Calculated properties

Ta₂ScLaO₈ (I4̄, #82) / MACE-MPA-0 (machine-learned potential) / heat of formation -3.3 eV/atom
Fe₂ReSi (Fm3̄m, #225), in the MnFe₂Si lattice / r2SCAN / electronic density of states near the Fermi level (within about 0.2 eV) 0.534 states/eV per atom / Fermi velocity averaged over the Fermi surface 3.666 10⁵ m/s / spin polarisation near the Fermi level 76.51 % / maximum spin magnetic moment on a single atom 1.281 μB
CoRh (R3̄m, #166), at 4.5 GPa / PBEsol / ΔV/V -1.800 %
NiPS₃ (C2/m, #12), +3% biaxial strain parallel to (001), zero out-of-plane strain / PBE+D3(BJ) / maximum spin magnetic moment on a single atom 1.118 μB / total energy per atom referenced to zero strain 16.89 meV atom⁻¹ / mean biaxial stress (tension positive) 5.014 GPa; vs experiment: unstrained NiPS3 (C2/m): ordered moment 1.05 μB (for Ni, by neutron diffraction)
YF3 (Pm-3m) / PBEsol (remark: doubtful) / hole effective mass (harmonic mean over directions) 4.249 m₀
PtGeSb₂TeSe₄ (Cm, #8) / r2SCAN / ⟨dNN⟩ (Pt site, 6-fold coordination) 2.695 Å
FeCd₂ClBr₅ (P3m1, #156) / HSE06 / maximum spin magnetic moment on a single atom 3.692 μB
Cu₄Au₃ (Imm2, #44) / PET-OMAD-S (machine-learned potential) / B0 155 GPa
B2 PdMn / PBE / cell volume per atom 15 Å^3/atom; vs experiment: volume 15.63 Å³/atom (diffraction)
AlGaSb2 (P3m1) / PBEsol (remark: without LO-TO splitting) / maximum zone-center phonon frequency (no LO-TO splitting) 316 cm^-1
HfSiO₄ (Fmmm, #69) / MACE-MPA-0 (machine-learned potential) / cell volume per atom 24 Å^3/atom; vs experiment: HfSiO4 (I41/amd): volume 10.73 Å³/atom (diffraction)
scheelite WSrO₄, at 6 GPa / PBE / lattice parameter a 5.367 Å / c-axis length 11.72 Å / volumetric mass density 6.601 g/cm³ / mean nearest-neighbour (NN) spacing 1.915 Å / minimum first-shell distance around W 1.793 Å / d_max from W to its first coordination shell 1.793 Å; vs experiment: WSrO4 (scheelite, I41/a) at ambient pressure: density 6.35 g/cm³ (calculated from X-ray cell); WSrO4 (tetragonal, I41/a) at ambient pressure: a = 5.4, c = 11.9 Å
WVTaN₃ (Amm2, #38), at 3 GPa / LDA / calculated energy band gap 0.0 eV
Al2SSe2 (P3m1), at 3 GPa / PBE+D3(BJ) / cell volume per atom 19 Å^3/atom
GaFeSrO₄ (Pnma, #62) / r2SCAN / maximum spin magnetic moment on a single atom 4.110 μB
AlGa₂YN₄ (I4̄m2, #119) / PET-OMAD-S (machine-learned potential) / cell volume per atom 11 Å^3/atom
PbEuSeTe (R3m, #160) / r2SCAN+rVV10 / magnetic moment 1.8 Bohr magnetons per atom
InAlSe3 (R-3c) / SevenNet-l3i5 (machine-learned potential) / cell volume per atom 24 Å^3/atom
MgRh (Pm3̄m, #221), in the RhAl lattice / r2SCAN / electronic density of states near the Fermi level (within about 0.2 eV) 0.442 states/eV per atom / Fermi velocity averaged over the Fermi surface 7.961 10⁵ m/s
YNi4B (P6/mmm) / LDA (VWN) / electronic density of states near the Fermi level (within about 0.4 eV) 0.582 states/eV per atom
CoW₇ (Cmmm, #65) / PBE / magnetic moment 0.2 Bohr magnetons per atom
InBN₂ (R3̄m, #166) / PET-OMat-S (machine-learned potential) / heat of formation 0.9 eV/atom
gamma-Si₃N₄ (Fd3̄m, #227), -2.4% equibiaxial strain in (001) / GFN1-xTB (tight binding) / hole effective mass (harmonic mean over directions) 0.848 m₀ / total energy per atom referenced to zero strain 17.79 meV atom⁻¹ / mean biaxial stress (tension positive) -13.72 GPa
GeBiSbTe₄, two-dimensional structure / PBE (remark: doubtful) / ionisation energy 5.2 eV
Al₃B₃N₄P₂ (Amm2, #38) / PBE+D3(BJ) / cell volume per atom 13 Å^3/atom
HfSc₂BaO₆ (R32, #155) / r2SCAN+rVV10 / CBM effective mass 0.54 m₀
SnReS4 (Imma) / HSE06 / magnetic moment 0.2 Bohr magnetons per atom
GaSb3STe5 (R3m) / PBE+D3(BJ) / cell volume per atom 29 Å^3/atom
HfBa₄O₆ (R3̄c, #167), +1% equibiaxial strain in (0001) / PET-OMat-S+D3(BJ) (machine-learned potential) / cell volume per atom 19 Å^3/atom
GaB₅N₄P₂ (Amm2, #38), at 4.5 GPa / PBE+D3 / CBM effective mass 0.19 m₀
PtS₂, two-dimensional structure, ε_biax = +4.8% in plane / LDA / softest optical mode frequency at q = 0 (negative if unstable) 286.2 cm^-1
CdS (P6₃mc, #186), in the CdSe lattice / PET-OMat-S (machine-learned potential) / stiffness matrix element C44 16.35 GPa / Poisson's ratio νH in the Hill approximation 0.225 / polycrystalline longitudinal elastic wave velocity vl 3.553 km/s / polycrystalline shear wave velocity 2.117 km/s / ΘD (elastic) 224.8 K; vs experiment: unstrained CdS (P63mc): C44 14.9 GPa, Poisson's ratio 0.38; unstrained CdS (hexagonal, point group 6mm, P63mc): longitudinal speed of sound 4500 m/s (single crystal, extensional mode), transverse speed of sound 1800 m/s (single crystal, shear mode); unstrained CdS (wurtzite, P63mc): Debye temperature 215 K (calorimetric, low-temperature limit)